Calculated properties

Formula	Symmetry	Case	experiment	Functional	Remark	Result
O$_7$Sc$_2$Ti$_2$	No. 12	-	-	HSE06	-	calculated band gap 5.32 eV
wurtzite copper monochloride	No. 186	-3% uniaxial strain along [11-20], other dimensions held	-	PBE	-	energy relative to the unstrained cell 3.877 meV/atom; uniaxial stress, positive in tension -1.836 GPa
S$_4$TiZr	No. 164	-	-	LDA	-	lowest optical phonon at the zone centre (negative if imaginary) 42.04 cm⁻¹
ZrS$_2$ (zirconium disulphide)	No. 29	+1.5% uniaxial strain along [100]	unstrained ZrS2 (C6 (CdI2 type), P-3m1): density 3.87 g/cm³ (298 K)	PBEsol	-	lattice constant a 6.472 Å; lattice constant b 5.980 Å; lattice constant c 6.054 Å; density 4.404 g/cm³; mean distance to the nearest neighbour 2.524 Å; shortest distance from Zr to its first shell of neighbours 2.484 Å
In2BP2As	P-3m1	-	-	LDA	-	volume 17.0 Å³ per atom
α-elemental iron	-	-	volume 11.78 Å³/atom (298 K, diffraction)	PBEsol	-	volume 10.8 Å³ per atom
K$_2$Se$_3$ (dipotassium triselenide)	No. 36	-1% biaxial strain in the (010) plane	-	CHGNet 0.3.0 (machine-learned potential)	doubtful: it relaxed to a cell whose proportions differ from the given one's by over 8%; without LO-TO splitting	top optical phonon 182 cm⁻¹
CuIr$_2$	No. 140	-1% biaxial strain in the (001) plane	-	PBEsol	-	density of states within about 0.2 eV of the Fermi level 1.499 states/eV per atom; energy relative to the unstrained cell 3.092 meV/atom; mean in-plane stress, positive in tension -3.275 GPa
In2ClI	Amm2	-1.5% uniaxial strain along [010]	-	HSE06@PBE	-	calculated smallest direct gap 1.703 eV
B2 ruthenium monosilicide	-	-	-	PET-MAD-S 1.6 (machine-learned potential)	-	volume 12.4 Å³ per atom
Ba$_2$O$_6$SnZr	No. 123	+2.4% biaxial strain in the (001) plane, other dimensions held	unstrained BaZr0.5Sn0.5O3 (alloy, Pm-3m): band gap 4.2 eV (UV-vis diffuse reflectance at room temperature)	mBJ	-	calculated smallest direct gap 3.372 eV
Si$_4$TiW	No. 22	-1.6% biaxial strain in the (001) plane	-	PBEsol	-	longest distance from Ti to its first shell of neighbours 3.167 Å; strain normal to the (001) plane 1.029 %
BaTiO$_3$ (barium metatitanate)	No. 20	-	BaTiO3 (R3m): volume 12.84 Å³/atom (diffraction)	PET-OMAD-S+D3(BJ) (machine-learned potential)	-	volume 12.7 Å³ per atom
Mo$_3$S$_5$Se$_3$W	No. 6	+3% uniaxial strain along [010]	-	GFN1-xTB (tight binding)	doubtful: it relaxed to a cell whose proportions differ from the given one's by over 8%	volume 18.7 Å³ per atom
O$_4$SiSn	No. 12	+2% biaxial strain in the (100) plane	-	MACE-MPA-0 (machine-learned potential)	-	volume 21.2 Å³ per atom
TaTi	No. 65	-	-	PBEsol	-	density of states within about 0.2 eV of the Fermi level 1.713 states/eV per atom; mean Fermi velocity 3.659 10⁵ m/s; energy relative to the P-6m2 structure -96.43 meV/atom
NbO (niobium(II) oxide)	No. 221	-	-	r2SCAN	-	density of states within about 0.2 eV of the Fermi level 0.333 states/eV per atom; shear modulus (Hill average) 159.1 GPa; Young's modulus (Hill average) 396.5 GPa; elastic constant C11 563.1 GPa; elastic constant C12 108.4 GPa; elastic constant C44 124.9 GPa
Cu4ICl3	P-43m	-2% biaxial strain in the (111) plane	-	r2SCAN	without LO-TO splitting	top optical phonon 232 cm⁻¹
C$_4$Si$_3$Sn	No. 215	+1% biaxial strain in the (111) plane, other dimensions held	-	GFN1-xTB (tight binding)	-	calculated smallest direct gap 2.074 eV
B31 nickel monosilicide	-	-1.2% biaxial strain in the (100) plane	unstrained NiSi (Pnma): volume 12.10 Å³/atom (diffraction)	PBE	-	volume 12.1 Å³ per atom
LuTlPI	R3m	-1.2% biaxial strain in the (0001) plane	-	TASK	-	calculated smallest direct gap 3.346 eV
CoFe	Pm-3m	-	saturation moment per atom 2.5 μB (0 K)	r2SCAN	-	net moment 2.39 μB per atom
GeNb$_2$Si$_3$Ta$_2$	No. 6	-	-	PET-OMat-S (machine-learned potential)	-	volume 16.4 Å³ per atom
BMnN$_2$	No. 187	-	-	rev-vdW-DF2	-	energy of formation -0.08 eV per atom